DFT results

With r2SCAN meta-GGA, we obtain for orthorhombic Y₂AsN [Pnma] a ρ_calc of 5.43 g/cm³, a decomposition energy ΔE_d (compound minus competing phases) of 136 meV atom⁻¹ and a cohesive energy of 5.73 eV/atom. Calculations on monoclinic Ga₃CuNi₂Y₆Lu₆Ge₆ [Pm] with r2SCAN meta-GGA yield an atomic volume of 22.0 Å^3/atom. With r2SCAN meta-GGA, we obtain for RuNbO4 [Pbcn] a ρ_calc of 6.49 g/cm³ and a cohesive energy of 6.10 eV/atom. Calculations on the (213) facet of tetragonal CuBO₂ [I4̄2d] with r2SCAN meta-GGA (remark: may be polar) yield a γ_surf of 0.55 J/m2. With r2SCAN meta-GGA, we obtain for the Hᵢ defect in hexagonal ReTiC₂ [P6₃/mmc] a change in total magnetic moment of the cell on adding one H atom of 0.00 μ_B. With r2SCAN meta-GGA, we obtain for rhombohedral Ir₃RhBiPb₃O₁₄ [R3̄m] an atomic volume of 12.3 Å^3/atom. With r2SCAN meta-GGA, we obtain for the (001) surface of BaCaSiO4 [Pnma] a γ_surf of 0.76 J/m2. Calculations on the (101̄) facet of triclinic Cd₈CuAg₁₅Ge₈Se₃₂ [P1] with r2SCAN meta-GGA yield a γ_surf of 0.34 J/m2. With r2SCAN meta-GGA, we obtain for a neutral Mg vacancy in MgTlAs [P4/nmm] a total magnetic moment difference (cell with one vacancy minus perfect cell) of 0.00 μ_B. Calculations on the (001) facet of monoclinic VPdKO₄ [C2/m] with r²SCAN+rVV10 yield a γ_surf of 0.35 J/m2. With r2SCAN meta-GGA, we obtain for the V(Se)× defect in orthorhombic Mo₂WSe₆ [Cmcm] (Se-rich limit) an E_form of 2.94 eV. With r2SCAN meta-GGA, we obtain for the (012) facet of monoclinic Ru₈ThNd₇O₂₄ [Pm] a γ_surf of 1.61 J/m2. With r2SCAN meta-GGA, we obtain for the (100) surface of Ca2Ta2O7 [Fd-3m] a γ_surf of 1.66 J/m2. With r2SCAN meta-GGA, we obtain for monoclinic Ga₂Fe₃Te₂ [C2/m] a ρ_calc of 6.69 g/cm³, a decomposition energy ΔE_d (compound minus competing phases) of 260 meV atom⁻¹, a cohesive energy of 3.45 eV/atom and a N(E_F) of 0.33 per eV per atom. Calculations on tetragonal Cu₂YLaO₂Se₂ [P4mm] with r2SCAN meta-GGA yield a ρ_calc of 6.55 g/cm³, a decomposition energy ΔE_d (compound minus competing phases) of 19 meV atom⁻¹ and a cohesive energy of 5.51 eV/atom. Calculations on cubic Cu₆BiO₈ [Fm3̄m] with r2SCAN meta-GGA yield a ρ_calc of 5.93 g/cm³, a decomposition energy ΔE_d (compound minus competing phases) of 67 meV atom⁻¹ and a cohesive energy of 4.01 eV/atom. Calculations on the (100) surface of Ga8Al7Ge2SiAs14 [Fmm2] with RPBE (remark: on the Ga2Al2GeAs3 side of (100), with the saddle 0.06 eV below the gas) yield a dissociative adsorption barrier of gas-phase NH₃ (RPBE) of 0.00 eV. With r2SCAN meta-GGA, we obtain for LaOBr [P4/nmm] a magnetic moment per atom of 0.00 μ_B/atom. With r2SCAN meta-GGA, we obtain for triclinic HgBe₄Po₃Te₂ [P1] a ρ_calc of 7.05 g/cm³ and a cohesive energy of 2.88 eV/atom. With r2SCAN meta-GGA, we obtain for tetragonal Tc₃U₂Si₅ [P4/mnc] an atomic volume of 16.5 Å^3/atom. Calculations on orthorhombic NdFeO₃ (neodymium orthoferrite) [Pnma] with r²SCAN+U yield a ρ_calc of 6.90 g/cm³ and a decomposition energy ΔE_d (compound minus competing phases) of -37 meV atom⁻¹. In experiments on it, the density is 7.007 g/cm³ (perovskite, from unit-cell volume). With r²SCAN+rVV10, we obtain for monoclinic Ag₄Tl₅LiS₁₀ [C2/m] a calculated E_gap of 0.00 eV. Calculations on the (211) facet of face-centered cubic cobalt with r2SCAN meta-GGA yield a γ_surf of 2.69 J/m2. Measurements on Co (Fm-3m) find a mean surface energy of 2.282 J/m² (high temperature, near melting point). With r2SCAN meta-GGA, we obtain for cubic Nb₆Sc₁₀C₁₅ [Im3̄m] a modulus of rigidity of 144 GPa and an elastic modulus of 350 GPa. With DFT (PBEsol), we obtain for orthorhombic TiTh₄N₅ [Immm] a ρ_calc of 11.13 g/cm³, a decomposition energy ΔE_d (compound minus competing phases) of 68 meV atom⁻¹ and a N(E_F) of 0.44 per eV per atom. With HSE06 hybrid DFT, we obtain for rutile-type zirconium dioxide [P4₂/mnm] a calculated minimum vertical gap between the valence and conduction bands of 5.24 eV. As measured, ZrO2 (monoclinic, P21/c) has a smallest direct gap of 5.3 eV (electron energy loss spectroscopy). Calculations on a neutral V vacancy in V3(BO3)2 [Pnnm] with r²SCAN+U yield a total magnetic moment difference (cell with one vacancy minus perfect cell) of 1.09 μ_B. Calculations on monoclinic Y₂AgKF₈ [P2₁/m] with r2SCAN meta-GGA yield an atomic volume of 13.4 Å^3/atom. Calculations on rynersonite (calcium metatantalate) with HSE06 hybrid DFT yield a calculated minimum vertical gap between the valence and conduction bands of 5.12 eV and a calculated fundamental gap including spin–orbit effects of 5.10 eV. As measured, CaTa2O6 (phase not stated) has a band gap of 4.0 eV. With r²SCAN, Reuss's bound at 300 K, we obtain for cubic GaMn₄Se₈ [F4̄3m] a bulk modulus in the Reuss approximation at T = 300 K from the r2SCAN meta-GGA of 48.0 GPa. With r²SCAN+rVV10, we obtain for orthorhombic ordered CsMg₀.₇Zn₀.₃As [C222] (species: Cs) an energy to give off solid Cs of 1.09 eV per Cs atom and a mass of cesium liberated in step 1 relative to initial sample mass of 19.0 %. Calculations on orthorhombic Sc₇Y₃O₁₄ [Amm2] with r2SCAN meta-GGA yield a ρ_calc of 4.79 g/cm³, a decomposition energy ΔE_d (compound minus competing phases) of 37 meV atom⁻¹, a cohesive energy of 7.07 eV/atom and a N(E_F) of 0.11 per eV per atom.